Computed values

* rhombohedral Fe2Co4TlGa (space group R-3m, rhombohedral): PET-OMat-S (machine-learned potential) Hill shear modulus 58.05 GPa, Young's modulus (Voigt–Reuss–Hill average) 155.1 GPa, elastic stiffness constant C11 266.4 GPa, elastic stiffness constant C12 111.1 GPa, elastic stiffness constant C13 107.5 GPa, elastic stiffness constant C33 236.7 GPa
* rhombohedral InSbSe2Te (space group R3m, rhombohedral): PET-OMAD-S+D3(BJ) (machine-learned potential) Hill shear modulus 21.32 GPa, Young's modulus (Voigt–Reuss–Hill average) 56.44 GPa, elastic stiffness constant C11 85.64 GPa, elastic stiffness constant C12 40.90 GPa, elastic stiffness constant C13 38.61 GPa, elastic stiffness constant C33 74.17 GPa
* trigonal InAlP2 (space group P3m1, trigonal): PET-MAD-S 1.6 (machine-learned potential) Hill shear modulus 36.51 GPa, Young's modulus (Voigt–Reuss–Hill average) 93.73 GPa, elastic stiffness constant C11 124.4 GPa, elastic stiffness constant C12 53.39 GPa, elastic stiffness constant C13 35.35 GPa, elastic stiffness constant C33 152.9 GPa
* orthorhombic SrSc2TiO6 (space group Imm2, orthorhombic): rigid-ion Morse (force field) Hill shear modulus 60.72 GPa, Young's modulus (Voigt–Reuss–Hill average) 158.6 GPa, ν (Hill average) 0.306, aggregate compressional wave velocity VP 7.145 km/s, S-wave velocity of the polycrystalline material 3.775 km/s, Debye characteristic temperature from elastic data 541.0 K
* orthorhombic PtNiCu2Al4 (space group Pmmm, orthorhombic): MACE-MPA-0 (machine-learned potential) (remark: doubtful: it relaxed to a cell whose proportions differ from the given one's by over 8%) Hill shear modulus 43.22 GPa, Young's modulus (Voigt–Reuss–Hill average) 118.0 GPa, ν (Hill average) 0.365, aggregate compressional wave velocity VP 5.166 km/s, S-wave velocity of the polycrystalline material 2.379 km/s, Debye characteristic temperature from elastic data 336.9 K
* Cd2SO4 (space group P2/c): SevenNet-l3i5 (machine-learned potential) (remark: doubtful: it relaxed to a cell whose proportions differ from the given one's by over 8%) Hill shear modulus 8.19 GPa, Young's modulus (Voigt–Reuss–Hill average) 21.96 GPa
* tetragonal GaAlN2 (space group P4/mmm, tetragonal), on the lattice of ScAlN2: DFT (r2SCAN) Hill shear modulus 111.4 GPa, Young's modulus (Voigt–Reuss–Hill average) 266.4 GPa, elastic stiffness constant C11 395.2 GPa, elastic stiffness constant C12 -78.28 GPa, elastic stiffness constant C13 123.1 GPa
* 3C-carborundum: GFN1-xTB (tight binding) Hill shear modulus 137.3 GPa, Young's modulus (Voigt–Reuss–Hill average) 336.7 GPa, relative energy vs. the P3m1 polymorph -16.79 meV/atom, ν (Hill average) 0.226, Vickers hardness HV from an empirical formula 20.74 GPa; vs measured: shear modulus = 191 GPa (β), Young's modulus = 410 GPa (beta, ceramic, sintered), Poisson's ratio = 0.14 (3C (β)), Vickers hardness = 2500 kgf/mm² (β, pressureless-sintered dense commercial ceramic)
* tetragonal CsLaSb2O7 (space group P4/mmm, tetragonal): SevenNet-l3i5 (machine-learned potential) Hill shear modulus 38.23 GPa, Young's modulus (Voigt–Reuss–Hill average) 97.46 GPa, elastic stiffness constant C11 188.7 GPa, elastic stiffness constant C12 23.80 GPa, elastic stiffness constant C13 41.65 GPa, elastic stiffness constant C33 88.14 GPa
* cubic Cs2NaAlF6 (space group Fm-3m, cubic): DFT-LDA Hill shear modulus 24.12 GPa, Young's modulus (Voigt–Reuss–Hill average) 63.12 GPa, elastic stiffness constant C11 75.90 GPa, elastic stiffness constant C12 44.41 GPa, elastic stiffness constant C44 32.11 GPa
* GeSi2 (space group Imma): DFT (PBEsol) Hill shear modulus 57.97 GPa, Young's modulus (Voigt–Reuss–Hill average) 141.8 GPa
* aluminium nitride (AlN): PW91 Hill shear modulus 122.5 GPa, Young's modulus (Voigt–Reuss–Hill average) 303.9 GPa, relative energy vs. the sphalerite-type polymorph -21.49 meV/atom, ν (Hill average) 0.241, Vickers hardness HV from an empirical formula 18.50 GPa; vs measured: shear modulus = 131 GPa, Young's modulus = 320 GPa (295 K, ultrasonic pulse-echo overlap), Poisson's ratio = 0.25 (ceramic, hot-pressed), Knoop hardness = 1230 kgf/mm² (100 g load)